DFT results

Q: What does GGA-PBEsol give for Al₂ZnMgSr (space group Imm2, no. 44)?
A: The volume is 22.2 Å³/atom.

Task: estimate the r²SCAN result for NiRuSc₂ (space group P4/mmm, no. 123).
Answer: volume 16.0 Å³/atom

Task: estimate the r²SCAN result for AlSc₂Y₃N₆ (space group Cmmm, no. 65).
Answer: volume 12.9 Å³/atom

Q: What does PET-OMat-S (machine-learned potential) give for β-Nb2N (space group P-31m)?
A: The volume is 13.8 Å³/atom.

Task: estimate the GGA-PBEsol result for VWTi2Si4 (space group Pmm2).
Answer: volume 14.1 Å³/atom

Q: What does PET-OMat-S+D3(BJ) (machine-learned potential) give for Ga2TeS (space group P63mc) (at 4 GPa)?
A: The volume is 23.2 Å³/atom.

Task: estimate the rVV10 result for SrRaSTe (space group R3m, no. 160).
Answer: volume 37.0 Å³/atom

Q: What does optB86b-vdW give for Al₂Ni₂Ba (space group C2/m, no. 12)?
A: The volume is 20.2 Å³/atom.

Q: What does rVV10 give for MoHfSe₃Te (space group P3m1, no. 156)?
A: The volume is 24.5 Å³/atom.

Task: estimate the HSE result for Mn₂P (space group I4/mcm, no. 140).
Answer: volume 10.4 Å³/atom
Experimentally, Mn2P (P-62m) has a volume of 12.26 Å³/atom (diffraction).

Task: estimate the SCAN result for full-Heusler TiFe2Ge (space group Fm-3m).
Answer: volume 11.7 Å³/atom

Q: What does vdW-DF3-opt1 give for GaAg (space group P6̄m2, no. 187)?
A: The volume is 16.9 Å³/atom.
When GaAg (Pm-3m) is measured, the volume is 15.94 Å³/atom (diffraction).

Q: What does PET-OMat-S (machine-learned potential) give for HZnOF (space group Pnma, no. 62)?
A: The volume is 9.9 Å³/atom.
In the lab, it shows a volume of 9.38 Å³/atom (diffraction).

Task: estimate the rVV10 result for ZnMnS₂ (space group P4̄m2, no. 115).
Answer: volume 20.2 Å³/atom

Q: What does PBEsol+U give for GaTaO4 (space group F-43m)?
A: The volume is 25.1 Å³/atom.

Task: estimate the HSE result for Ga₂PdPtTi₂ (space group P6̄m2, no. 187) (12 GPa).
Answer: volume 14.2 Å³/atom

Q: What does LDA give for SnGeSi₆ (space group Cm, no. 8)?
A: The volume is 21.5 Å³/atom.

Q: What does SevenNet-l3i5 (machine-learned potential) give for TaW₂Si₂C₅ (space group P3m1, no. 156)?
A: The volume is 12.2 Å³/atom.

Task: estimate the HSE result for Al₄PbSb₄S (space group R3m, no. 160).
Answer: volume 30.5 Å³/atom

Task: estimate the HSE result for CdAgAu₂ (space group P4/mmm, no. 123).
Answer: volume 18.2 Å³/atom

Task: estimate the HSE result for Zn₂TiSi (space group C2/m, no. 12).
Answer: volume 14.2 Å³/atom

Q: What does r2SCAN+SOC give for MgLi₂GeS₄ (space group I4̄, no. 82)?
A: The volume is 20.9 Å³/atom.

Task: estimate the GGA-PBEsol result for CsRbLi2I4 (space group Imm2).
Answer: volume 39.7 Å³/atom

Task: estimate the GGA-PBEsol result for MgHgTe2 (space group P-4m2) (-0.5% biaxial strain in the (001) plane).
Answer: volume 33.8 Å³/atom

Task: estimate the LDA result for Hf₃Se₄Te₂ (space group P3m1, no. 156).
Answer: volume 25.1 Å³/atom

Q: What does GGA-PBEsol give for B₃N₂P (space group I4̄m2, no. 119) (biaxial ε_∥ = +1.5%, (110) plane)?
A: The volume is 7.8 Å³/atom.

Q: What does r2SCAN+D3(BJ) give for MgPSe₃ (space group R3̄, no. 148)?
A: The volume is 23.7 Å³/atom.
Experiment gives MgPSe3 (R-3) a volume of 23.91 Å³/atom (diffraction).

Task: estimate the r²SCAN result for AlB2-type MgB₂ (space group P6/mmm, no. 191).
Answer: volume 9.5 Å³/atom
When it is measured, the volume is 9.68 Å³/atom (diffraction).

Q: What does BLYP+U give for AlVO4 (space group F-43m) (+1% biaxial strain in the (001) plane)?
A: The volume is 21.9 Å³/atom.

Q: What does r2SCAN+SOC give for BaO (space group P4₂/mnm, no. 136)?
A: The volume is 27.0 Å³/atom.

Task: estimate the r²SCAN result for Zn₂HfMg (space group Fm3̄m, no. 225).
Answer: volume 17.1 Å³/atom

Task: estimate the r2SCAN+SOC result for Au₂ScLuO₆ (space group P2/m, no. 10).
Answer: volume 13.4 Å³/atom